First-principles data

L10 CoPt (P4/mmm, No. 123), under uniaxial strain of +2.4% in the [110] direction / r²SCAN / N(E) within ~0.2 eV of E_F: 0.787 states/eV per atom / ⟨v_F⟩: 4.681 10⁵ m/s / near-E_F spin polarization: -64.01 % / maximum site-projected spin moment: 2.199 Bohr magnetons / ΔE vs. the undeformed cell: 2.516 meV/atom / axial stress under uniaxial loading (tensile positive): -0.495 GPa; vs experiment: CoPt (P4/mmm): ordered moment = 1.7 μB (for Co, on a powder)
HfVSe2Te2 (P2/m), on the lattice of HfZrSe2Te2 / r²SCAN+D3(BJ) / N(E) within ~0.2 eV of E_F: 0.370 states/eV per atom / near-E_F spin polarization: 47.33 % / maximum site-projected spin moment: 1.749 Bohr magnetons
Pd3In (Pm-3m, No. 221), -1.5% isotropic strain within the (111) plane / OFR2 / N(E) within ~0.2 eV of E_F: 0.786 states/eV per atom / ⟨v_F⟩: 3.653 10⁵ m/s / ΔE vs. the undeformed cell: 6.628 meV/atom / average in-plane stress (tensile positive): -4.661 GPa
HfZr3Cu2 (P4mm, No. 99) / HISS / N(E) within ~0.2 eV of E_F: 0.418 states/eV per atom
AuBiOSe (Cmme, No. 67) / WC / N(E) within ~0.2 eV of E_F: 0.034 states/eV per atom
PtTa2S4Se2 (C2/m, No. 12) / HISS / N(E) within ~0.2 eV of E_F: 0.088 states/eV per atom
Au3Ag2 (C2/m, No. 12), -1.2% isotropic strain within the (001) plane / LDA / N(E) within ~0.2 eV of E_F: 0.264 states/eV per atom
Al5As2Sb3 (R-3m, No. 166), -3% (11-20) biaxial strain, out-of-plane dimension fixed / r²SCAN / N(E) within ~0.2 eV of E_F: 0.357 states/eV per atom / ΔE vs. the undeformed cell: 21.67 meV/atom / average in-plane stress (tensile positive): -5.867 GPa
Y3Zn2Si (P4/mmm, No. 123) / r²SCAN+SOC / N(E) within ~0.2 eV of E_F: 0.545 states/eV per atom
Si2GeSn (P3m1), -3% biaxial strain in the (10-10) plane / HISS+SOC / N(E) within ~0.2 eV of E_F: 0.061 states/eV per atom
CoNi2Ga (P4/mmm, No. 123) / HSEsol / N(E) within ~0.2 eV of E_F: 0.325 states/eV per atom / near-E_F spin polarization: -18.54 % / maximum site-projected spin moment: 2.036 Bohr magnetons
HfPd5 (Cmmm, No. 65) / mBEEF / N(E) within ~0.2 eV of E_F: 0.425 states/eV per atom
V2SiMoC4 (P3m1, No. 156) / BLYP / N(E) within ~0.2 eV of E_F: 0.619 states/eV per atom
MgYZn2Pb (I-4m2) / SCAN / N(E) within ~0.2 eV of E_F: 0.232 states/eV per atom
Mg4Pt2GaSi (P-6m2, No. 187) / GGA-PBEsol / N(E) within ~0.2 eV of E_F: 0.158 states/eV per atom / Hill shear modulus: 65.27 GPa / Young's modulus (Voigt–Reuss–Hill average): 161.4 GPa / second-order elastic constant C11: 227.4 GPa / second-order elastic constant C12: 97.01 GPa / second-order elastic constant C13: 33.31 GPa
Ti4V2CN (P-3m1, No. 164) / AM05 / N(E) within ~0.2 eV of E_F: 1.170 states/eV per atom